Calculated properties

| formula | symmetry | system | method | remark | result | experiment |
|---|---|---|---|---|---|---|
| ordered Zr₀.₅Ti₀.₅SeTe | - | freestanding sheet | HISS | - | density of states within about 0.4 eV of the Fermi energy 0.155 states/eV per atom | - |
| tetragonal RuCoAl₂ | P4mm, tetragonal | substitutional iron impurity at the cobalt site (site 3 of 3), substituted fraction x = 1/12 | DFT-PBEsol | - | density of states within about 0.4 eV of the Fermi energy 0.636 states/eV per atom | - |
| monoclinic SiSTe | P2₁/c, monoclinic | - | vdW-DF-cx | - | electron effective mass m* 0.57 m₀ | - |
| TiMnSb | P4/nmm | (100) surface, 10.2 Å film | MS-PBEl | doubtful | net magnetization 0.20 μ_B/atom | - |
| 2H-WSe₂ | P6₃/mmc, hexagonal | - | HSE06+D3(BJ) | - | calculated width of the largest electronic gap close to EF 1.205 eV; calculated energy separation between the highest filled and lowest empty states 1.205 eV | band gap 1.3 eV (2H, time-resolved ARPES) |
| orthorhombic ZrTaC₂ | Pmmn, orthorhombic | (010) surface, 6.8-Å-thick slab | hybrid DFT (HSE06) | - | calculated electronic band gap 0.00 eV | - |
| tetragonal Sc₅Se₄ | I4/m, tetragonal | substitutional tellurium impurity at the selenium site, substituted fraction x = 1/12 | DFT-PBEsol | - | density of states within about 0.4 eV of the Fermi energy 0.817 states/eV per atom | - |
| tetragonal Pt₄Si | P4/nmm, tetragonal | (100) surface, 5.9-Å-thick slab | BLYP | doubtful: it includes the strain energy of another functional's geometry | E_surf 1.19 J/m2 | - |
| trigonal CoAl₅ | P-3m1, trigonal | (10-10) surface, 12.1-Å-thick slab | hybrid DFT (HSE06) | - | calculated electronic band gap 0.00 eV | - |
| tetragonal BaRhIrSn₂ | P4/nmm, tetragonal | (100) surface, 4.6-Å-thick slab | DFT-PBEsol | - | density of states within about 0.2 eV of the Fermi energy 0.597 states/eV per atom | - |
| tetragonal MgCu₂SnTe₄ | P-42m, tetragonal | neutral vacant tin site, 32 atoms per supercell, pure elements as reference | DFT-PBEsol | - | energy of formation 2.19 eV | - |
| tetragonal Sc₅PdGa₄ | P4/mmm, tetragonal | - | DFT-PBEsol | - | softest optical mode frequency at q = 0 (negative if unstable) 67.10 cm-1 | - |
| cubic Li₂PtAl | F-43m, cubic | neutral lithium-on-aluminum antisite, 64 atoms per supercell | r2SCAN+SOC | doubtful | density of states within about 0.4 eV of the Fermi energy 0.319 states/eV per atom | - |
| orthorhombic Ba₂HfOS₃ | Immm, orthorhombic | (010) surface, 7.5-Å-thick slab | hybrid DFT (HSE06) | - | conduction band minimum below the vacuum level 2.33 eV | - |
| tetragonal Cs₂PdCuCl₆ | I4/mmm, tetragonal | - | r2SCAN+SOC | - | density of states within about 0.4 eV of the Fermi energy 0.261 states/eV per atom | - |
| Ba2HgAsSb | P21/m | (100) surface, 15.3 Å film | optB88-vdW | - | conduction band minimum below the vacuum level 2.83 eV | - |
| hexagonal Ti₄AlSiN₂ | P-6m2, hexagonal | neutral nitrogen-on-silicon antisite, 32 atoms per supercell | DFT (r2SCAN) | - | avg. 1NN radial relaxation around the defect (+ outward, − inward) -0.019 Å; largest displacement magnitude among host-lattice atoms 0.118 Å | - |
| monoclinic Ba₂CdB₂O₆ | C2/m, monoclinic | (100) surface, 12.7-Å-thick slab | DFT-PBEsol | - | conduction band minimum below the vacuum level 1.51 eV | - |
| orthorhombic PbZrO₃ | Imma, orthorhombic | neutral vacant oxygen site (site 1 of 2), 30 atoms per supercell, pure elements as reference | hybrid DFT (HSE06) | doubtful: the cells may differ in a second way, such as a distortion that only some of them made, so their differences needn't come from the stated change | energy of formation 4.89 eV | - |
| rhombohedral Ag₂CuAl₂ | R3m, rhombohedral | (11-20) surface, 4.3-Å-thick slab | r2SCAN+rVV10 | doubtful | density of states within about 0.2 eV of the Fermi energy 0.478 states/eV per atom | - |
| tetragonal Ta₅W₄Zn | P4/mmm, tetragonal | (101) surface, 6.3-Å-thick slab | r2SCAN+SOC | - | calculated electronic band gap 0.00 eV | - |
| tetragonal Rb₂ZrCl₄Br₂ | I4/m, tetragonal | (101) surface, 6.0-Å-thick slab | HSE12 | - | conduction band minimum below the vacuum level 2.85 eV | - |
| tetragonal Cs₂Rb₂OAt₂ | I4/mmm, tetragonal | (100) surface, 14.2-Å-thick slab | DFT (LDA) | - | conduction band minimum below the vacuum level 2.42 eV | - |
| Sc₄Ru₃Si | - | (110) slab, slab thickness of about 9 Å, indexed in the ordered cell, Ru atoms nearest the surface replaced with Os | HSE03 | - | density of states within about 0.2 eV of the Fermi energy 0.639 states/eV per atom | - |